{"compound": "CaRh₂O₄", "space_group": "No. 227", "method": "PBE", "calculated largest energy gap near the Fermi level [eV]": 1.193, "calculated E_LUMO − E_HOMO [eV]": 1.193}
{"compound": "Pd2Au", "space_group": "Immm", "system": "neutral Pd-on-Au antisite, 27-atom cell", "method": "PBEsol", "remark": "doubtful", "near-Fermi-level density of states (DOS, window half-width ≈ 0.4 eV) [states/eV per atom]": 1.131}
{"compound": "Fe2Se3O9", "space_group": "P63/m", "system": "neutral Fe vacancy, 28-atom cell, from the pure elements", "method": "PBEsol", "remark": "not the ground state", "energy of formation [eV]": 4.15}
{"compound": "TaMoN(100) surface", "space_group": "No. 129", "system": "7.7 Å film", "method": "PBE", "⟨d_NN⟩ [angstrom]": 2.117, "film thickness t from the outermost nuclear positions [angstrom]": 6.186, "minimum interatomic distance [angstrom]": 1.996}
{"compound": "PtSeTe", "space_group": "P3m1", "system": "(11-20) surface, 7.8 Å film", "method": "PBE", "near-Fermi-level density of states (DOS, window half-width ≈ 0.2 eV) [states/eV per atom]": 0.664}
{"compound": "ordered Si₀.₃₇₅Ge₀.₆₂₅", "space_group": "No. 156", "system": "Mn_Si (site 1 of 3), 1 in 12", "method": "PBE", "cell length a [angstrom]": 3.987, "lattice parameter c [angstrom]": 13.12, "average of the 4 shortest interatomic distances from the doping site [angstrom]": 2.428, "relative change in volume per atom [%]": 0.386}
{"compound": "fcc Pt", "system": "Hᵢ (q = 0), 27-atom cell", "method": "PBE", "near-Fermi-level density of states (DOS, window half-width ≈ 0.4 eV) [states/eV per atom]": 1.356}
{"compound": "Hf₂TiZrS₈", "space_group": "No. 10", "method": "PBE+D3(BJ)", "cell volume per atom [A^3/atom]": 20.8}
{"compound": "LiPd₂Cu(110) surface", "space_group": "No. 225", "system": "6.4 Å film", "method": "PBE", "remark": "doubtful", "near-Fermi-level density of states (DOS, window half-width ≈ 0.2 eV) [states/eV per atom]": 0.546}
{"compound": "RuNi₂AgAl₄", "space_group": "No. 166", "system": "Si_Al (next to 1 Ag, 6 Al, 4 Ni and 3 Ru), 25% Si", "method": "PBEsol", "near-Fermi-level density of states (DOS, window half-width ≈ 0.4 eV) [states/eV per atom]": 0.355}
{"compound": "Mg₃SSe₂(100) surface", "space_group": "No. 119", "system": "6.2 Å film", "method": "SevenNet-l3i5+D3(BJ) (machine-learned potential)", "surface formation energy [J/m2]": 0.75}
{"compound": "ordered Mo₀.₅W₀.₅S₂", "space_group": "No. 187", "system": "Cl_S (next to 3 Mo), under -1% of biaxial strain in the (0001) plane, 1 in 16", "experimental value": "undoped Mo0.5W0.5S2 (alloy, P63/mmc): band gap = 1.4 eV (photoluminescence at ambient conditions)", "method": "LDA", "calculated largest energy gap near the Fermi level [eV]": 0.594, "calculated E_LUMO − E_HOMO [eV]": 0.000}
{"compound": "GeSi₃C₃Sn", "space_group": "No. 156", "system": "Sb_Ge, 1 in 4", "method": "LDA", "near-Fermi-level density of states (DOS, window half-width ≈ 0.4 eV) [states/eV per atom]": 0.190}
{"compound": "wurtzite InP(101̄0) surface", "space_group": "No. 186", "system": "3.6 Å film", "experimental value": "InP (F-43m): surface energy = 0.86 J/m² ((110) face, fracture surface energy)", "method": "LDA", "surface formation energy [J/m2]": 0.58}
{"compound": "Ta2O5", "space_group": "Pmmn", "system": "(010) surface, 6.5 Å film", "experimental value": "Ta2O5 (phase not stated): electron affinity = 3.3 eV", "method": "PBEsol", "EA [eV]": 3.79}
{"compound": "CuPt-ordered GaAs₀.₅Sb₀.₅(112̄0) surface", "space_group": "No. 160", "system": "8.5 Å film", "experimental value": "bulk GaAs0.5Sb0.5 (alloy, F-43m): band gap = 0.81 eV", "method": "r²SCAN", "calculated minimum direct band gap [eV]": 1.128}